Simulation summary

According to DFT-HSE06, GaAlS3 (space group P31c) has a calculated least direct gap of 3.26 eV.
At the DFT-r2SCAN level, the scandium niobium silicide Sc3Nb2Si3 (space group P6_3/mcm, hexagonal) shows a density of 4.69 g/cm³, an energy above competing phases of 6 meV/atom, a cohesive energy of 5.64 eV/atom and a states at Fermi level of 0.53 per eV per atom.
According to DFT-r2SCAN, magnesium titanium trioxide (space group Ibca, orthorhombic) has a bulk modulus of 177 GPa. Experiment gives MgTiO3 (R-3) a bulk modulus of 161 GPa (single crystal, high-pressure single-crystal X-ray diffraction).
At the the study of adsorption in HSE06 (starting from r²SCAN+rVV10's structures) level, cadmium thioindate (311) (space group Fd-3m, cubic) (slab: large) shows an adsorption energy of H by HSE06 of -0.89 eV.
According to r²SCAN+rVV10, KAgMgSnO4 (space group P21/c) has a net magnetic moment of 0.00 μB per atom.
At the DFT-r2SCAN level, the yttrium gallium antimonide Y7Ga16Sb (space group Amm2, orthorhombic) shows a density of 6.09 g/cm³, an energy above competing phases of 76 meV/atom, a cohesive energy of 3.83 eV/atom and a states at Fermi level of 0.40 per eV per atom.
At the DFT-r2SCAN level, a (01-12) slab of cesium sodium yttrium bromide Cs2NaYBr6 (space group R-3m, rhombohedral) shows a surface energy of 0.12 J/m².
At the r²SCAN+rVV10 level, KBa4Sr3Bi3Te3 (space group R3) shows a shear modulus of 17 GPa and a Young's modulus of 42 GPa.
At the DFT-r2SCAN level, LuPaO4 (space group R-3m) shows a bulk modulus of 207 GPa.
According to r²SCAN+rVV10, LiAgF6 (space group R-3) has a shear modulus of 21 GPa and a Young's modulus of 53 GPa.
At the RPBE level, the (010) surface of KLiTa4Te3 (space group Cmcm) (remark: on the K side of (010), nearest to Li and Te) shows a barrier to splitting gaseous H2 in RPBE of 1.75 eV and a transition-state energy for splitting H2 in RPBE of 1.75 eV.
According to r²SCAN+rVV10, the gallium aluminum fluoride Ga5Al3F22 (space group P1, triclinic) has a volume of 11.6 Å³ per atom.